DFT results

Within PET-OMat-S (machine-learned potential), GaAlN2 [Pmc21] (remark: without LO-TO splitting) is found to have a highest Γ-point phonon frequency of 701 1/cm.
Within DFT (PBEsol), hexagonal LiO [P63/mmc] (-1.5% biaxial strain in the (0001) plane) (remark: without LO-TO splitting) is found to have a highest Γ-point phonon frequency of 830 1/cm. When unstrained LiO (P63/mmc) is measured, the highest zone-centre phonon is 790 cm⁻¹ (powder, Raman).
PtNiSi3 [P3m1] was studied in PET-OMat-S (machine-learned potential) (remark: without LO-TO splitting), where its highest Γ-point phonon frequency equals 340 1/cm.
B20 CoSi (+4.5% shear strain between [001] and [110]) was studied in GFN1-xTB (tight binding) (remark: without LO-TO splitting), where its highest Γ-point phonon frequency equals 422 1/cm. Experimentally, unstrained CoSi (P213) has a highest zone-centre phonon of 420 cm⁻¹ (single crystal, infrared reflectivity).
ordered Ge0.125Si0.875 [P-43m] (-1.5% biaxial strain in the (001) plane) was studied in DFT (PBEsol) (remark: without LO-TO splitting), where its highest Γ-point phonon frequency equals 510 1/cm.
Within PET-OMAD-S+D3(BJ) (machine-learned potential), Cd3Se2Te [Cmc21] (-3.6% uniaxial strain along [100], other dimensions held) (remark: without LO-TO splitting) is found to have a highest Γ-point phonon frequency of 214 1/cm.
Within PET-OMAD-S (machine-learned potential), GaAlNP [P3m1] (-1% biaxial strain in the (10-10) plane) (remark: without LO-TO splitting) is found to have a highest Γ-point phonon frequency of 673 1/cm.
Within DFT (r2SCAN), CaC2-type SrC2 (remark: without LO-TO splitting) is found to have a highest Γ-point phonon frequency of 1904 1/cm. When SrC2 (I4/mmm) is measured, the highest zone-centre phonon is 1847 cm⁻¹ (powder, Raman).